formula; space group; system; measured; theory; remark; result
AgCdNaS₄Si; I-4; at the lattice parameters of AgCuCdSiS₄; -; HSE06; without LO-TO splitting; ω_max(Γ) 553 cm⁻¹
InAlSb2; P-4m2; -0.8% biaxial strain in the (001) plane; -; PET-MAD-S 1.6+D3(BJ) (machine-learned potential); -; cell volume per atom 31.4 Å^3/atom
Hg₂SSe; P3m1; -; -; PBEsol; doubtful; "isotropic average of the lattice thermal conductivity tensor at 300 K 0.888 W/mK; phonon thermal conductivity κ_ph in the plane normal to c at 300 K 0.850 W/mK; c-axis component of the lattice thermal conductivity tensor at 300 K 0.962 W/mK; isotropic average of the lattice thermal conductivity tensor at 300 K in the absence of isotopic disorder 0.890 W/mK"
ZnZr; Pnma; -; -; HSE06; -; computed E_gap 0.00 eV
Hg₂LaMg₂; Fmmm; -; -; PET-OMat-S (machine-learned potential); -; maximum phonon frequency at Γ (simulation cell) 261.5 cm⁻¹
Al2Ga4As3Sb3; P3m1; -; -; PBEsol; -; "softest optical mode frequency at q = 0 (negative if unstable) 30.67 cm⁻¹; isotropic average of the lattice thermal conductivity tensor at 300 K 19.51 W/mK; phonon thermal conductivity κ_ph in the plane normal to c at 300 K 22.82 W/mK; isotropic average of the lattice thermal conductivity tensor at 300 K in the absence of isotopic disorder 19.82 W/mK"
CaRu₂Sb₂; I4/mmm; -; -; revTPSS; -; average DOS within approximately ±0.2 eV of the Fermi level 0.366 states/eV per atom
AgV₃; Cmmm; at the lattice parameters of V₃Zn; -; r2SCAN; -; "EPC constant λ 0.630; mean free path l_e of conduction electrons at 300 K 3.692 nm"
CaCuS₃Y; C2/m; -; -; HSE06; -; softest optical mode frequency at q = 0 (negative if unstable) 34.00 cm⁻¹
CoO₂Pd delafossite; -; -0.8% (10-10) biaxial strain; unstrained CoO2Pd (delafossite, R-3m): highest zone-centre phonon 730 cm⁻¹ (single crystal); r2SCAN; without LO-TO splitting; ω_max(Γ) 731 cm⁻¹
Pb₃SeSnTe₃; P4/mmm; +3% (001) biaxial strain, out-of-plane dimension fixed; -; GAM; without LO-TO splitting; ω_max(Γ) 106 cm⁻¹
Cd₂Se₃Zn; P3m1; -; Cd2Se3Zn (alloy, P63mc): band gap 1.99 eV (295 K, photoluminescence); MN12-SX; -; computed E_g (direct) 1.520 eV